DFT results

- TaVGe in P-62m, #189: HSE volume 15.4 Å3/atom
- Pt3Ge in C2/m, #12: r²SCAN volume 15.4 Å3/atom
- Ba2CuPd5O8 in P-4m2, #115: r²SCAN volume 13.2 Å3/atom
- Nb5Ag in P2/m, #10: r²SCAN volume 17.8 Å3/atom
- Rb2SrZn2Se4 in C2/m: r²SCAN volume 29.8 Å3/atom
- Y3Ga2Sn2 in C2/m: HSE volume 24.7 Å3/atom
- IrNiCuAg4 in Cm: HSE volume 15.2 Å3/atom
- germanium monosulfide in Imma, #74: rev-vdW-DF2 volume 26.6 Å3/atom [observed: GeS (Pnma): volume 20.54 Å³/atom (diffraction)]
- ZrICl in Cm, #8: rVV10 volume 28.9 Å3/atom
- ScGaAlP3 in C222: r²SCAN volume 22.3 Å3/atom
- Sc2Pd2Ga in Immm, #71: r²SCAN volume 18.1 Å3/atom
- BaHCl in P4/nmm: vdW-DF2 volume 24.6 Å3/atom [observed: volume 23.29 Å³/atom (diffraction)]
- Sc2IrPt3 in R-3m, #166: DFT-LDA volume 16.5 Å3/atom
- Tl2LiAgIBrCl2 in Pmm2: BEEF-vdW volume 32.5 Å3/atom
- Nb2CrB2 in P4/mbm, #127: GGA-PBEsol volume 11.2 Å3/atom
- GaAl2As3 in P3m1, #156: r²SCAN volume 22.8 Å3/atom
- Sc3RuGa2Al3 in P-62m, #189: MACE-MPA-0 (machine-learned potential) volume 17.7 Å3/atom
- Fr3Bi in I4/mmm, #139: HSE volume 55.7 Å3/atom
- Zr4Ag3 in I4/mmm, #139: EAM (force field) volume 20.8 Å3/atom
- Cs2TlVSe4 in I-42m, #121: HSE volume 36.7 Å3/atom
- Nb4CrSi3 in I4/mcm: PET-OMat-S (machine-learned potential) volume 15.3 Å3/atom
- bcc tantalum: r²SCAN volume 18.1 Å3/atom [observed: volume 18.06 Å³/atom (diffraction)]
- Nb4Pd3PtGe4 in Pm, #6: PET-OMat-S (machine-learned potential) volume 16.2 Å3/atom
- Ca4MgTe3S2 in Imm2: optB88-vdW volume 27.7 Å3/atom